First-principles data

According to r²SCAN, BeZn2S3 (Imm2) (at 3 GPa) has a mean atomic volume of 17.1 Å^3/atom.

According to GGA-PBEsol, YSc2In2N5 (R-3m) (-2.25% biaxial strain in the (0001) plane, other dimensions held) has an elastic strain energy of 20.22 meV atom⁻¹ and a direction-averaged in-plane stress σ<sub>ip</sub> (positive for tension) of -11.95 GPa.

According to HISS, tetragonal Y<sub>6</sub>Mg<sub>2</sub>AlIn<sub>3</sub> (I4mm) (in the Y<sub>6</sub>Zn<sub>2</sub>AlIn<sub>3</sub> lattice) has an average DOS within approximately ±0.4 eV of the Fermi level of 0.422 states/eV per atom.

According to LDA, orthorhombic S (Cmme) (pressure: 1 GPa) (remark: without LO-TO splitting) has a maximum zone-center phonon frequency (no LO-TO splitting) of 728 cm^-1. Experimentally, S (orthorhombic (rhombic), Fddd) at ambient pressure has a highest zone-centre phonon of 477 cm⁻¹ (100 K, Raman-active Ag internal mode, Raman scattering).

According to MACE-MPA-0 (machine-learned potential), Sn4Si3C (P3m1) (+2.25% biaxial strain in the (0001) plane) has a mean atomic volume of 25.5 Å^3/atom.

At the r²SCAN level, In3GaO6 (Cmc21) (at 12 GPa) shows a unit-cell parameter a of 8.350 Å, a lattice parameter b of 10.48 Å, a cell parameter along the c axis of 5.154 Å, a density ρ of 7.516 g/cc, a nearest-neighbor distance averaged over all atoms of 1.953 Å and a mean bond length between the In site and its 7 nearest neighbours of 2.216 Å.

At the r2SCAN+rVV10 level, rhombohedral BeZn<sub>3</sub>Te<sub>4</sub> (R3m) shows a mean atomic volume of 26.7 Å^3/atom.

At the GAM level, RbGaH4 (F-43m) (on the lattice of CsGaH4) shows a static ε<sub>r</sub> of 9.5.

At the GGA-PBEsol level, tetragonal LaRuIrGa<sub>2</sub> (I-4m2) shows an average DOS within approximately ±0.2 eV of the Fermi level of 0.430 states/eV per atom, a Hill shear modulus of 40.48 GPa, an E<sub>Hill</sub> of 109.9 GPa, a C<sub>11</sub> of 181.8 GPa, a C<sub>12</sub> of 112.6 GPa and a C<sub>13</sub> of 97.37 GPa.

According to r²SCAN, trigonal ZrTaSnS<sub>6</sub> (P3m1) (in the ZrTaSnSe<sub>6</sub> lattice) has a calculated electronic band gap of 0.00 eV.

At the rSCAN level, hexagonal Co<sub>3</sub>Si (P6<sub>3</sub>/mmc) (under biaxial strain of +3% in the (10-10) plane, other dimensions fixed) shows an average DOS within approximately ±0.2 eV of the Fermi level of 1.012 states/eV per atom.

At the r²SCAN level, monoclinic Fe<sub>2</sub>CoNi<sub>3</sub> (P2/m) shows a mean atomic volume of 11.0 Å^3/atom.

According to r2SCAN+SOC, trigonal TiMo<sub>2</sub>AlN<sub>4</sub> (P3m1) has an average DOS within approximately ±0.2 eV of the Fermi level of 0.396 states/eV per atom.

At the PET-MAD-S 1.6 (machine-learned potential) level, trigonal GaAl<sub>2</sub>P<sub>3</sub> (P3m1) (pressure: 0.5 GPa) shows an average κ<sub>L</sub> at 300 K of 51.97 W/m·K, an in-plane (⊥ c) lattice thermal conductivity at 300 K of 59.07 W/m·K, a lattice thermal conductivity parallel to c (300 K) of 37.78 W/m·K and an average κ<sub>L</sub> at 300 K (isotopically pure) of 53.22 W/m·K.

According to LMBJ, rhombohedral CsLuTe<sub>2</sub> (R-3m) has a directionally averaged hole effective mass (harmonic mean) of 0.416 mₑ.

According to HSE06, orthorhombic tridymite (SiO<sub>2</sub>) (C222<sub>1</sub>) (uniaxially strained by -0.8% along [100]) has a unit-cell parameter a of 4.990 Å, a lattice parameter b of 8.860 Å, a cell parameter along the c axis of 8.320 Å, a density ρ of 2.170 g/cc, a nearest-neighbor distance averaged over all atoms of 1.606 Å and a shortest center-to-vertex distance in the Si coordination polyhedron of 1.602 Å. Experiment gives SiO2 (C2221) a = 5.034, b = 8.755, c = 8.212 Å (diffraction, on the paper's own axes). Experiment gives unstrained SiO2 (α-tridymite, C2221) a density of 2.26 g/cm³ (natural mineral).

According to v2-sregTM, NiMoO3 (R-3) (+2% biaxial strain in the (0001) plane) has an average DOS within approximately ±0.2 eV of the Fermi level of 0.371 states/eV per atom, a spin polarization ratio near the Fermi energy of 55.69 % and a max. atomic spin moment m<sub>s</sub> of 1.385 μB.

According to r²SCAN, MgAgAs-type ErPdSb has a mean atomic volume of 23.4 Å^3/atom.

According to r²SCAN, hexagonal HfMgB<sub>4</sub> (P6/mmm) (superlattice period 2 + 2) has an ab-plane electron-phonon resistivity at 300 K of 6.567 uOhm cm, a ρ<sub>c</sub> (phonon-limited, 300 K) of 26.80 uOhm cm, a λ<sub>e</sub>-ph of 0.411 and an electronic mean free path at T = 300 K of 29.13 nm.

At the r2SCAN+D3(BJ) level, monoclinic Ba<sub>3</sub>Sr<sub>3</sub>Se<sub>2</sub>Te<sub>4</sub> (C2) (remark: doubtful: it includes the strain energy of another functional's geometry) shows a formation energy from the elements of -2.17 eV atom⁻¹.

According to OFR2, rhombohedral Hf<sub>3</sub>Ge<sub>3</sub>N<sub>8</sub> (R-3m) ((11-20) plane strained biaxially by -1.5%) has a mean atomic volume of 11.5 Å^3/atom.

At the GGA-PBEsol level, tetragonal GaAl<sub>4</sub>As<sub>4</sub>Sb (I-4m2) shows a bulk modulus B<sub>0</sub> of 67 GPa.

At the PET-MAD-S 1.6 (machine-learned potential) level, trigonal CaZrTeO<sub>6</sub> (P312) shows a C<sub>44</sub> of 40.24 GPa, a polycrystalline Poisson's ratio ν (Hill average) of 0.288, a longitudinal sound speed in the polycrystalline material of 5.934 km s⁻¹, a transverse elastic wave velocity in the polycrystal of 3.236 km s⁻¹ and a Θ<sub>D</sub> (elastic) of 448.6 K.

According to GFN1-xTB (tight binding), monoclinic Sn<sub>4</sub>SiGe<sub>3</sub> (Cm) (uniaxially strained by -0.5% along [001]) has a wavenumber of the lowest-lying optical phonon at the Brillouin zone centre (negative if imaginary) of 20.44 cm^-1.

At the PET-MAD-S 1.6 (machine-learned potential) level, tetragonal HfZrGe<sub>2</sub>O<sub>8</sub> (I-4) shows a bulk modulus B<sub>0</sub> of 228 GPa.

At the OFR2 level, Hf3TaO (Pm-3m) (+1.5% uniaxial strain along [110]) shows a mean atomic volume of 17.2 Å^3/atom.

According to r²SCAN, hexagonal LaPtGa (P6<sub>3</sub>/mmc) has an average DOS within approximately ±0.2 eV of the Fermi level of 0.680 states/eV per atom, an intraband plasma frequency ω<sub>p</sub> (isotropic average) of 4.349 eV, an in-plane Drude plasma frequency of 4.159 eV, a c-axis unscreened plasma energy of 4.706 eV, a ρ × λ (directional average) of 13.12 10⁻¹⁶ Ω m² and a ρλ figure of merit for basal-plane transport of 14.54 10⁻¹⁶ Ω m².

According to r2SCAN+rVV10, rhombohedral Ag<sub>3</sub>NO<sub>3</sub>Se (R3c) has a formation energy from the elements of -0.12 eV atom⁻¹.

According to MS0, trigonal Mg<sub>3</sub>Hg<sub>2</sub>ZnS<sub>6</sub> (P3m1) (in the Cd<sub>3</sub>Hg<sub>2</sub>ZnS<sub>6</sub> lattice) has a calculated electronic band gap of 0.88 eV.

At the SevenNet-0 (machine-learned potential) level, Mn2RhB2 (Cmmm) (remark: doubtful: it relaxed to a cell whose proportions differ from the given one's by over 8%) shows a wavenumber of the lowest-lying optical phonon at the Brillouin zone centre (negative if imaginary) of 74.24 cm^-1.

At the LDA+SOC level, tetragonal TiPd<sub>2</sub> (I4/mmm) (-3% strain along [001], no Poisson relaxation) shows an average DOS within approximately ±0.2 eV of the Fermi level of 0.700 states/eV per atom and a mean magnitude of the group velocity on the Fermi surface of 3.169 10⁵ m/s.

According to r²SCAN, trigonal Cd<sub>3</sub>S<sub>2</sub>Te (P3m1) (remark: doubtful) has a lattice thermal conductivity parallel to c (300 K) of 4.218 W/m·K.